rVV10 predicts that Sc₂OS₂ (Cmc2₁) (remark: without LO-TO splitting) has a highest Γ-point phonon frequency of 467 1/cm.

PET-OMat-S (machine-learned potential) gives B19 TiPt (Pmma) (remark: without LO-TO splitting) a highest Γ-point phonon frequency of 237 1/cm.

SevenNet-0 (machine-learned potential) predicts that Ag2CdVTe4 (I-42m) (-1% uniaxial strain along [001]) (remark: without LO-TO splitting) has a highest Γ-point phonon frequency of 201 1/cm.

r2SCAN+D3(BJ) gives Hf₃Se₄Te₂ (P3m1) (remark: without LO-TO splitting) a highest Γ-point phonon frequency of 221 1/cm.

r²SCAN gives Mg₄TeSe₃ (Pm3̄m) (+2% isotropic strain within the (111) plane) (remark: without LO-TO splitting) a highest Γ-point phonon frequency of 255 1/cm.

PET-MAD-S 1.6 (machine-learned potential) gives NaCu₂ (Fd3̄m) (remark: without LO-TO splitting) a highest Γ-point phonon frequency of 236 1/cm.

SevenNet-0 (machine-learned potential) gives Mg₂PtZn (P6₃/mmc) (remark: without LO-TO splitting) a highest Γ-point phonon frequency of 302 1/cm.

r²SCAN predicts that germanium disulfide (I4̄2d) (+2.4% isotropic strain within the (110) plane) (remark: without LO-TO splitting) has a highest Γ-point phonon frequency of 397 1/cm.

PBEsol predicts that Cs2Cd2SPo2 (C2/m) (+2% uniaxial strain along [001]) (remark: without LO-TO splitting) has a highest Γ-point phonon frequency of 313 1/cm.

PET-OMat-S (machine-learned potential) gives LaRhAu₂ (I4/mmm) (remark: without LO-TO splitting) a highest Γ-point phonon frequency of 146 1/cm.

optB88-vdW gives CN (Pnnm) (+1% [010] uniaxial strain) (remark: without LO-TO splitting) a highest Γ-point phonon frequency of 1299 1/cm. In the lab, unstrained CN (Pbca) shows a highest zone-centre phonon of 2340 cm⁻¹ (20 K, Raman spectroscopy).

r²SCAN predicts that Rb₂NaAgTiSe₄ (C222) (remark: without LO-TO splitting) has a highest Γ-point phonon frequency of 332 1/cm.

PBEsol gives NaHg₂GaS₄ (I4̄2m) (remark: without LO-TO splitting) a highest Γ-point phonon frequency of 346 1/cm.

PBEsol gives CaLaIr (P3m1) (remark: without LO-TO splitting) a highest Γ-point phonon frequency of 184 1/cm.

r2SCAN+D3(BJ)-ATM gives MgLa2HfO6 (C2/m) (remark: without LO-TO splitting) a highest Γ-point phonon frequency of 723 1/cm.

HSE06 gives wurtzite gallium nitride (P6₃mc) (remark: without LO-TO splitting) a highest Γ-point phonon frequency of 708 1/cm. Measurements on it find a highest zone-centre phonon of 692 cm⁻¹ (300 K, inelastic x-ray scattering).